PBEsol predicts that B2 LaIn (remark: without LO-TO splitting) has a top optical phonon of 104 cm-1.
LDA predicts that In2Si2O7 (space group C2/m) has a computed smallest direct gap of 2.896 eV.
PBEsol gives AlGa2PAs2 (space group Imm2) (remark: doubtful) a static permittivity of 13.
PET-OMat-S (machine-learned potential) predicts that KLaSn2S6 (space group P4/mmm) has a shear modulus (Hill average) of 20.20 GPa, a Young's modulus (Hill average) of 53.73 GPa, an elastic constant C11 of 74.39 GPa, an elastic constant C12 of 50.59 GPa, an elastic constant C13 of 30.28 GPa and an elastic constant C33 of 102.8 GPa.
EAM (force field) predicts that MgAu2Al (space group P63/mmc) (-2% uniaxial strain along [0001]) has a volume of 19 Å³/atom.
PBEsol gives MgInAlO4 (space group R3m) (+2% uniaxial strain along [1-100]) an energy relative to the unstrained cell of 2.375 meV/atom and a uniaxial stress, positive in tension of 3.411 GPa.
SevenNet-l3i5 (machine-learned potential) predicts that WMo3 (space group P2/m) (-2.4% uniaxial strain along [001]) has an energy relative to the unstrained cell of 4.681 meV/atom and a uniaxial stress, positive in tension of -3.868 GPa.
PET-MAD-S 1.6+D3(BJ) (machine-learned potential) gives ZnS (space group P3m1) a volume of 19 Å³/atom. In the lab, ZnS (8-layer polytype, P63mc) shows a volume of 19.71 Å³/atom (diffraction).
r2SCAN predicts that InGa2N3 (space group I-4m2) (+2% uniaxial strain along [001]) has a mean electron mass of 0.11 m_e.
PET-OMat-S (machine-learned potential) predicts that ZrReS2Se2 (space group P-6m2) (remark: doubtful: it includes the strain energy of another functional's geometry) has an energy of formation of -0.6 eV/atom.
LDA gives Sn2SSe2Te (space group P3m1) a density of states within about 0.2 eV of the Fermi level of 0.470 states/eV per atom.
PBE+D3(BJ) gives Mo2Se3Te (space group P3m1) (-1.5% uniaxial strain along [11-20]) a volume of 21 Å³/atom.
PBE gives Ba4InNbO8 (space group C2/m) (remark: doubtful) a hole mass (harmonic mean over directions) of 1.863 m_e.
PW91 predicts that NaCl-type CeTe has a density of states within about 0.2 eV of the Fermi level of 4.298 states/eV per atom, a mean Fermi velocity of 0.865 10⁵ m/s, a spin polarisation near the Fermi level of 81.30 % and a largest spin moment on one atom of 0.919 μB. In the lab, CeTe (Fm-3m) shows an ordered moment of 0.2 μB (NaCl structure, for Ce).
PBEsol predicts that TiCu (space group P-6m2) (at 5 GPa) has a lattice constant a of 2.610 Å, a lattice constant c of 4.489 Å, a density of 6.985 g/cm³, a mean distance to the nearest neighbour of 2.610 Å, a shortest distance from Cu to its first shell of neighbours of 2.610 Å and a longest distance from Cu to its first shell of neighbours of 2.703 Å. Experimentally, TiCu (amorphous) at ambient pressure has a density of 6.25 g/cm³.
SCAN predicts that GeSiO4 (space group Cmmm) (on the lattice of SnSiO4) has a mean electron mass of 0.24 m_e.
HSE06@PBE gives ZrS2 (space group P4_2/nmc) a computed smallest direct gap of 2.027 eV.
r2SCAN predicts that Co2IrSi6 (space group Immm) (remark: doubtful: it includes the strain energy of another functional's geometry) has an energy of formation of -0.4 eV/atom.
SevenNet-l3i5 (machine-learned potential) gives Hg4S3Te (space group I-42m) (I-42m order) an energy relative to the P-4m2 order of 2.408 meV/atom.
r2SCAN gives Ta4WTiC6 (space group C2/m) (-2.4% biaxial strain in the (100) plane) a density of states within about 0.4 eV of the Fermi level of 0.300 states/eV per atom, an energy relative to the unstrained cell of 26.48 meV/atom and a mean in-plane stress, positive in tension of -16.66 GPa.
PBEsol predicts that an atomically thin sheet of HfSSe has an ionization energy of 5.7 eV.
PET-MAD-S 1.6+D3(BJ) (machine-learned potential) predicts that Sc5GaN6 (space group C2/m) (on the lattice of Sc5InN6) has a shear modulus (Hill average) of 128.5 GPa, a Young's modulus (Hill average) of 308.8 GPa, a Poisson's ratio (Hill average) of 0.201, a longitudinal speed of sound in a polycrystal of 8.632 km/s, a transverse speed of sound in a polycrystal of 5.280 km/s and an elastic Debye temperature of 772.1 K.
r2SCAN gives MoGeO4 (space group Cmmm) a largest spin moment on one atom of 1.340 μB.
PET-OMat-S (machine-learned potential) gives Li2NiTiS4 (space group P2/m) a volume of 16 Å³/atom.
PBE predicts that Pt2Ni2GeSi3 (space group P4mm) (+2% biaxial strain in the (001) plane, other dimensions held) has a mean distance to the nearest neighbour of 2.359 Å, a shortest distance from Pt to its first shell of neighbours of 2.407 Å and a longest distance from Pt to its first shell of neighbours of 3.018 Å.
HSE06 predicts that CrMoO6 (space group Pm) has a computed smallest direct gap of 2.674 eV.
LDA predicts that ZrNbHf2Si4 (space group Pmmm) has a density of states within about 0.2 eV of the Fermi level of 0.502 states/eV per atom.
PBE predicts that HfSn3O8 (space group P2/m) has a density of 7.277 g/cm³, a mean distance to the nearest neighbour of 2.089 Å, a lattice constant a of 4.840 Å, a lattice constant b of 3.228 Å, a lattice constant c of 9.676 Å and a β of the conventional cell of 90.20 °.
PBEsol predicts that GeSi3 (space group Pmm2) has a lattice constant a of 3.891 Å, a lattice constant b of 11.67 Å, a lattice constant c of 5.487 Å, a density of 3.136 g/cm³, a mean distance to the nearest neighbour of 2.367 Å and a shortest distance from Si to its first shell of neighbours of 2.351 Å.
WC predicts that SiO2 (space group I-4m2) (-0.75% biaxial strain in the (100) plane) has a mean electron mass of 0.93 m_e. In experiments on SiO2 (amorphous), the electron mass is 0.5 m_e (film, tunnelling effective mass, thermally grown thin oxide, Fowler-Nordheim tunnelling).
PBE predicts that Au2Zn (space group Fd-3m) has a density of states within about 0.2 eV of the Fermi level of 0.329 states/eV per atom.
SevenNet-l3i5 (machine-learned potential) predicts that CsScSeTe (space group Pmm2) (remark: without LO-TO splitting) has a top optical phonon of 228 cm-1.